Calculated properties

Compound  Symmetry  System  Method  Remark  Result  experimental value
Au1 In2 Pt1 Ti2  P-6m2  -  PBEsol+SOC  -  density of electronic states g(E) within roughly 0.2 eV on either side of the Fermi level 0.821 states/eV per atom  -
Be1 Ta1  Cmcm  -  r²SCAN  -  density of electronic states g(E) within roughly 0.2 eV on either side of the Fermi level 0.607 states/eV per atom; average vF 4.533 10⁵ m/s; direction-averaged Drude plasma frequency 5.273 eV; directionally averaged resistivity–mean free path product 8.905 10⁻¹⁶ Ω m²  -
Mo2 Si1  I4/mmm  -  LDA  -  density of electronic states g(E) within roughly 0.2 eV on either side of the Fermi level 0.596 states/eV per atom; average vF 4.418 10⁵ m/s  -
Ba1 Ga2 Pd3  P6/mmm  -  AM05  -  density of electronic states g(E) within roughly 0.2 eV on either side of the Fermi level 0.246 states/eV per atom  -
HfCu2  P6/mmm  +0.75% biaxial strain in the (0001) plane  GGA-PBEsol  -  density of electronic states g(E) within roughly 0.2 eV on either side of the Fermi level 0.504 states/eV per atom; average vF 4.479 10⁵ m/s; avg. in-plane stress (+ = tension) 1.637 GPa  -
Mg1 O1 Y3  Pm-3m  -  LDA+U+SOC  -  density of electronic states g(E) within roughly 0.2 eV on either side of the Fermi level 0.653 states/eV per atom  -
Ti3Co2Cu3  P-62m  -  r2SCAN+rVV10  -  density of electronic states g(E) within roughly 0.2 eV on either side of the Fermi level 0.561 states/eV per atom  -
Mg1 Rh1 Zn1 Zr1  F-43m  -  GGA-PBEsol  -  density of electronic states g(E) within roughly 0.2 eV on either side of the Fermi level 0.709 states/eV per atom; average vF 4.107 10⁵ m/s; shear modulus (VRH average) 42.63 GPa; E_VRH 114.8 GPa; C11 158.9 GPa; C12 107.9 GPa  -
Al2 Cu1 Ga1 La1  I4mm  -  PBEsol+D3(BJ)  -  density of electronic states g(E) within roughly 0.2 eV on either side of the Fermi level 0.275 states/eV per atom  -
C1 Ni1 Y2 Zn1  P4/mmm  -  HSE  -  density of electronic states g(E) within roughly 0.2 eV on either side of the Fermi level 0.613 states/eV per atom; shear modulus (VRH average) 42.17 GPa; E_VRH 111.1 GPa; C11 187.2 GPa; C12 28.90 GPa; C13 69.84 GPa  -
Hg2 Mg1 Se5 Sn2  R3m  -  optB86b-vdW  -  density of electronic states g(E) within roughly 0.2 eV on either side of the Fermi level 0.206 states/eV per atom  -
Ni1 P1 Rh1  F-43m  -  HSE  -  density of electronic states g(E) within roughly 0.2 eV on either side of the Fermi level 0.351 states/eV per atom; average vF 6.099 10⁵ m/s  -
As1 C2 Si1 Ta4  P-6m2  -  LDA  -  density of electronic states g(E) within roughly 0.2 eV on either side of the Fermi level 0.279 states/eV per atom  -
Mo1 Rh1  P4/mmm  -  optB88-vdW  -  density of electronic states g(E) within roughly 0.2 eV on either side of the Fermi level 0.554 states/eV per atom; average vF 6.960 10⁵ m/s  -
PtAl3  R-3m  -  LDA  -  density of electronic states g(E) within roughly 0.2 eV on either side of the Fermi level 0.299 states/eV per atom; average vF 7.025 10⁵ m/s  -
Al2 Ni1 Pt1  P4/mmm  uniaxially strained by +1.6% along [001]  GGA-PBEsol  -  density of electronic states g(E) within roughly 0.2 eV on either side of the Fermi level 0.433 states/eV per atom; average vF 6.332 10⁵ m/s  -
Au1 Y1  P63/mmc  -  LDA  -  density of electronic states g(E) within roughly 0.2 eV on either side of the Fermi level 0.633 states/eV per atom  -
Mo2IrSi3  P4/mmm  +3% biaxial strain in the (110) plane  vdW-DF-cx  -  density of electronic states g(E) within roughly 0.2 eV on either side of the Fermi level 0.685 states/eV per atom; E_strained − E_unstrained 21.47 meV/atom; avg. in-plane stress (+ = tension) 7.712 GPa  -
V2Mn3Al  P4/mmm  -  PBEsol+SOC  doubtful  density of electronic states g(E) within roughly 0.2 eV on either side of the Fermi level 0.801 states/eV per atom; maximum local spin moment 2.092 μB; magnitude of the largest atomic orbital magnetic moment 0.023 μB  -
Pt1 Sc1 Zn1  P-62m  -  r²SCAN  -  density of electronic states g(E) within roughly 0.2 eV on either side of the Fermi level 0.703 states/eV per atom  -
Mo1 N1 Zr1  Pmn21  -  HSE  -  density of electronic states g(E) within roughly 0.2 eV on either side of the Fermi level 0.440 states/eV per atom  -
Au1 Pt1  Pmma  -  N12  -  density of electronic states g(E) within roughly 0.2 eV on either side of the Fermi level 0.742 states/eV per atom; average vF 4.569 10⁵ m/s  -
AlB2-type CrB2  P6/mmm  +2.25% shear strain between [1-100] and [11-20]  r²SCAN  -  density of electronic states g(E) within roughly 0.2 eV on either side of the Fermi level 0.396 states/eV per atom; average vF 3.215 10⁵ m/s; spin polarisation in the vicinity of the Fermi level 67.90 %; maximum local spin moment 2.070 μB; E_strained − E_unstrained 2.994 meV/atom; shear stress τ 5.342 GPa  unstrained CrB2 (hexagonal C32 (AlB2-type), P6/mmm): ordered moment = 0.5 μB (single crystal, for Cr, neutron scattering)
C11b Cr2Al  -  uniaxially strained by -2% along [100]  LDA  -  density of electronic states g(E) within roughly 0.2 eV on either side of the Fermi level 0.836 states/eV per atom; average vF 2.800 10⁵ m/s; E_strained − E_unstrained 4.985 meV/atom; uniaxial stress (tension positive) -6.809 GPa  -